Simulation summary

tetragonal BiOCl in P4/nmm | r2SCAN+D4 | net spin moment: 0.00 μB per atom
chalcopyrite-ordered Ga2SbAs | r2SCAN+rVV10 | density ρ: 5.51 g cm⁻³ | signed distance to the hull of all other phases (positive above): 17 meV/atom | cohesive energy per atom: 3.29 eV atom⁻¹
Tl2SnAs2O6 in P-3m1, (0001) surface | r2SCAN+rVV10 | γ_surf: 0.18 J m-2
Ru4WSc2Lu in I4/mmm, (211) facet | r²SCAN | γ_surf: 2.30 J m-2
Ti6TaPd9 in Fmmm, interstitial H | r²SCAN | H binding energy (one added atom): 0.56 eV | ΔV_rel(H_i): 0.6 Å^3 | change in total magnetization of the cell upon insertion of one H atom: 0.00 Bohr magnetons
TaHf5Tl2Sb3S18 in P321, (0001) facet | r²SCAN | ionization energy: 5.06 eV
Cu4Bi3O4S4 in I4/mmm | r2SCAN+rVV10 | formation energy per atom: -0.72 eV atom⁻¹
CdSrBa2NaAsS3 in R3m | r²SCAN | density ρ: 4.31 g cm⁻³ | signed distance to the hull of all other phases (positive above): 32 meV/atom | cohesive energy per atom: 3.96 eV atom⁻¹
Li4(BH4)(NH2)3 in I213 | HSE06 | net spin moment: 0.00 μB per atom
Al3MnTa2 in P6_3/mmc | r²SCAN | formation energy per atom: -0.36 eV atom⁻¹
chalcopyrite BeSnAs2 in I-42d, (102) surface | r²SCAN | γ_surf: 0.87 J m-2
Al17Lu4Gd8Si3O45N3 in P1 | HSE06 | calculated Eg (direct): 4.27 eV | calculated E_gap with SO coupling: 4.25 eV
NbTeCl in C2/m | r2SCAN+D4 | net spin moment: 0.00 μB per atom
InScSe3 in R3m | a fit to the RPA's screening (on r2SCAN's bands) | screening wavenumber: 1.24 Å⁻¹
GeIrO4 in Cmmm | HSE06 | formation energy per atom: -1.17 eV atom⁻¹
AlBO3 in P2_1/c | r²SCAN | volume: 7.7 A^3/atom [measured: AlBO3 (R-3c): volume 7.91 Å³/atom (diffraction)]
CdZnSiO4 in Pnma | r²SCAN | volume: 11.9 A^3/atom
CdGeO3 ilmenite in R-3 | HSE06 | calculated Eg (direct): 3.52 eV | calculated E_gap with SO coupling: 3.36 eV
Ti5Hf4Sr6O24 in Cm | r²SCAN | density ρ: 6.24 g cm⁻³ | signed distance to the hull of all other phases (positive above): 31 meV/atom | cohesive energy per atom: 6.81 eV atom⁻¹
CuMgZnInTe4 in I-4 | HSE06 | calculated band gap: 1.49 eV
Ti9GeO20 in I-4 | r2SCAN+U | volume: 11.4 A^3/atom
BeSiN2 in P41212 | r²SCAN | energy separation to the next conduction band at the CBM: 0.57 eV | closest approach in energy of the top valence band to the next lower band around the VBM: 0.39 eV | minimum eigenvalue of the hole effective-mass tensor: 1.23 mₑ | highest hole effective mass in any crystal direction: 2.23 mₑ | energy separation between the VBM and the opposite-spin valence band edge: 0.00 eV | vertical energy spacing from the valence band edge to the next band below: 0.45 eV
NiTe2O5 in C2/c | r2SCAN+U | bulk elastic modulus: 39 GPa
AgZn2AlTe4 in I-42m | HSEsol | formation energy per atom: -0.52 eV atom⁻¹